Measurements on unstrained MgTe (P63mc) find a volume of 33.00 Å³/atom (diffraction). At the AM05 level, NiAs-type MgTe in P63/mmc (+1.5% biaxial strain in the (0001) plane) shows a volume per atom of 26.5 Å3/atom. According to r2SCAN+SOC, the Ag-Sn compound Ag5Sn in No. 5 (-2% (100) biaxial strain) has a N(E) within ~0.2 eV of E_F of 0.267 states/eV per atom. At the BEEF-vdW level, TiRhCuGa in F-43m (on the lattice of TiRhCuSn) (remark: without LO-TO splitting) shows a maximum zone-center phonon frequency (no LO-TO splitting) of 181 cm⁻¹. Experimentally, HgIn2Se4 (I-4) has a volume of 28.00 Å³/atom (diffraction). According to mBEEF, mercury indium selenide in No. 111 has a volume per atom of 30.3 Å3/atom. According to M11, Pb4SSe2Te in No. 99 has a calculated energy band gap of 4.58 eV. At the DFT-r2SCAN level, CdAg2GeTe2Se2 in No. 5 shows a volume per atom of 29.2 Å3/atom. In experiments on unstrained SrAl4O7 (C2/c), the refractive index is 1.614 (at 589 nm, least principal value). According to HSE06+BSE, strontium dialuminate in No. 15 (+2% (001) biaxial strain) has an index of refraction at 589 nm (excitons included) of 1.717. At the AM05 level, the Pt-Cu-Ni compound Pt2Cu5Ni in No. 139 (remark: doubtful: the average over energy may be far from the value at the Fermi level itself, and can even change the other way) shows a N(E) within ~0.2 eV of E_F of 0.772 states/eV per atom. At the DFT-r2SCAN level, ilmenite-type LiNbO3 in R-3 shows a lowest zone-centre optic mode frequency (negative when imaginary) of 173.8 cm⁻¹. At the r2SCAN+rVV10 level, the Ag-In compound Ag2In in No. 59 (remark: doubtful: it includes the strain energy of another functional's geometry) shows a formation energy of -0.03 eV/atom. At the HSEsol level, the Ca-Ga compound CaGa6 in No. 123 (in the unit cell of SrGa6) shows a N(E) within ~0.2 eV of E_F of 0.262 states/eV per atom. In the lab, As2Te3 (C2/m) shows a volume of 28.35 Å³/atom (300 K, diffraction). At the DFT (LDA) level, alpha-As2Te3 in C2/m shows a volume per atom of 26.7 Å3/atom. According to HSEsol, Sn2SSeTe2 in P3m1 has a N(E) within ~0.2 eV of E_F of 0.229 states/eV per atom. According to MS-B86bl, Sb2GaN2As in No. 156 has a volume per atom of 19.1 Å3/atom. At the r2SCAN+D3(BJ) level, HfSSe in No. 156 shows a volume per atom of 23.8 Å3/atom. At the PET-MAD-S 1.6 (machine-learned potential) level, ZrHfIr6 in P4/mmm shows a formation energy of -0.82 eV/atom.